Calculations on the (010) surface of CaHfSi2 (Amm2) (8.0 Å film) with rVV10 yield a Fermi-level density of states of 0.681 states/eV per atom.
Calculations on cubic strontium hexaboride(1 1 0) (Pm3̄m) (5.9 Å thick) with DFT (PBEsol) yield a γ_surf of 2.97 J/m².
With DFT (PBEsol), we obtain for rhombohedral ordered In₀.₄Ga₀.₂Al₀.₄As(112̄0) (R3m) (6.2 Å thick) an ionization potential (IP) of 5.13 eV.
Calculations on orthorhombic calcium titanium oxide with rigid-ion Morse (force field) yield a volume per atom of 11.2 Å³ per atom. Measurements on it find a volume of 11.18 Å³/atom (diffraction).
With DFT (PBEsol), we obtain for Nb substituting for Ti (site 1 of 2) in Ti4Si3Ge (Pmmm) (25% Nb) a density of states N(E) averaged over approximately E_F ± 0.4 eV of 0.598 states/eV per atom.
With DFT (LDA), we obtain for the (0001) surface of RuCo2 (P-3m1) (6.2 Å film) (remark: doubtful: it includes the strain energy of another functional's geometry) a γ_surf of 2.84 J/m².
With DFT (r2SCAN), we obtain for the (111) surface of vacancy-ordered double perovskite Rb2PdCl6 (Fm-3m) (17.1 Å film) a CBM depth below vacuum of 5.47 eV.
Calculations on trigonal KAgIn₂Se₂(112̄0) (P3̄m1) (6.1 Å thick) with DFT (PBE) yield a mean nearest-neighbour (NN) spacing of 2.833 angstrom, an extent of the slab's atomic coordinates along the surface normal of 4.775 angstrom and a min. internuclear distance of 2.635 angstrom.
With DFT (r2SCAN), we obtain for the (100) surface of PbSbS2Br (C2/m) (13.7 Å film) a CBM depth below vacuum of 4.33 eV.
With PET-OMAD-S+D3(BJ) (machine-learned potential), we obtain for a sheet of Sc6Se3TeS5 (remark: doubtful: the cell and its end members may not have kept one structure) a mixing enthalpy ΔH_mix with respect to Sc₂SeTe₂ and Sc₂SeS₂ in the same 2D structure of -1.677 meV atom⁻¹.
Calculations on CdGeFe4O8 (F-43m) with DFT (LDA) yield a magnetic moment of 1.20 μB per atom.
Calculations on a 2D sheet of trigonal HfSeS (P3m1) (1-layer) with PBE+D3(BJ) yield a cleaving energy of 0.38 J/m².
With MACE-MPA-0 (machine-learned potential), we obtain for orthorhombic ordered Ta₀.₅Nb₀.₅P(0 1 0) (Pmm2) (5.0 Å thick) a γ_surf of 2.42 J/m².
Calculations on the neutral indium self-interstitial in rhombohedral indium (R3̄m) (calculated in a cell of 27 atoms) with DFT (r2SCAN) yield a maximum host-atom displacement Δr_max of 1.201 angstrom.
Calculations on orthorhombic Mg₆SiGe₂ (Immm) with DFT (LDA) yield a theoretical bandgap energy of 0.15 eV.
With DFT (PBEsol), we obtain for monoclinic BiSbSeTe₂(0 1 0) (Cm) (6.4 Å thick) a γ_surf of 0.47 J/m².
Calculations on a neutral sulfur antisite on the tin site (next to 4 S and 2 Se) in a sheet of ordered SnSe₀.₅S₁.₅ (calculated in a cell of 36 atoms) with DFT (LDA) yield a CBM depth below vacuum of 5.59 eV.
Calculations on tetragonal silicon dioxide(1 0 0) (I4₁/amd) (7.1 Å thick) with DFT (PBEsol) (remark: doubtful: it includes the strain energy of another functional's geometry) yield a γ_surf of 1.28 J/m². In the lab, SiO2 (phase not stated) shows a mean surface energy of 0.2577 J/m² (powder, filler surface in air, sum of dispersion and polar components, gravimetric wetting measurement).
Calculations on Pt substituting for Co (site 2 of 2) in NbMoCo6 (P-6m2) (1 in 18) with SevenNet-0 (machine-learned potential) yield a substitution energy E_sub of -0.50 eV.
Calculations on orthorhombic ordered In₀.₈Ga₀.₂P₀.₄As₀.₆ (Imm2) with PET-MAD-S 1.6 (machine-learned potential) (remark: without LO-TO splitting) yield an ω_max(Γ) of 319 cm^-1.
Calculations on BaSr3 (Fm-3m) with revPBE yield a density of states N(E) averaged over approximately E_F ± 0.4 eV of 1.130 states/eV per atom, a Voigt–Reuss–Hill shear modulus of 12.00 GPa, an E_VRH of 29.67 GPa, a ΔE_mix vs. Im3̄m Ba and Im3̄m Sr of 3.258 meV atom⁻¹ and a Poisson's ratio from the Hill-averaged bulk and shear moduli of 0.236.
Calculations on cubic rhodium silicide(0 0 1) (P2₁3) (4.7 Å thick) with DFT (PBE) yield a mean nearest-neighbour (NN) spacing of 2.419 angstrom, an extent of the slab's atomic coordinates along the surface normal of 2.935 angstrom and a min. internuclear distance of 2.414 angstrom.
Calculations on a neutral silicon monovacancy (next to 2 Ge and 2 Sn) in monoclinic SnGeSi₄ (P2₁) (calculated in a cell of 24 atoms) with DFT (r2SCAN) yield an average outward displacement of the defect's nearest neighbors of -0.182 angstrom and a maximum host-atom displacement Δr_max of 0.391 angstrom.
With DFT (r2SCAN), we obtain for the (10-10) surface of hcp Ir (P63/mmc) (14.1 Å film) a γ_surf of 2.44 J/m².